Crystal, Space group, Case, Functional, Remark, V/N [Å³ per atom], experimental value
ZrSiC2, "P3m1, trigonal", at 6 GPa, GGA-PBEsol, -, 12.7, -
DyTaO4, "P2/c, monoclinic", -, GGA-PBE, -, 12.7, volume = 12.36 Å³/atom (diffraction)
infinite-layer CaFeO2, "P4/mmm, tetragonal", -, GGA-PBEsol, -, 11.3, volume = 12.69 Å³/atom (diffraction)
Fe6TeSe5, "R3, rhombohedral", at 8 GPa, r²SCAN, -, 16.6, -
Na6AsPSe8, P-4, -0.75% biaxial strain in the (001) plane, MACE-MPA-0 (machine-learned potential), doubtful, 25.6, -
SnMoS4, "Imma, orthorhombic", at 1 GPa, WC, -, 21.7, -
BaPbZr2O6, I4mm, -, revTPSS, -, 14.8, -
L12 FeNi3, Pm-3m, +0.5% uniaxial strain along [001], EAM (force field), -, 10.4, unstrained FeNi3 (Pm-3m): volume = 11.14 Å³/atom (diffraction)
MgY2C2, P-6m2, -, GGA-PBEsol, -, 17.9, -
WFe2B4, "Immm, orthorhombic", -, PET-OMat-S (machine-learned potential), -, 8.3, -
SnO2, R32, -, GGA-PBEsol, -, 25.8, SnO2 (P42/mnm): volume = 11.92 Å³/atom (diffraction)
LaSb2AlO6, "R3, rhombohedral", at 7.5 GPa, GGA-PBEsol, -, 12.8, -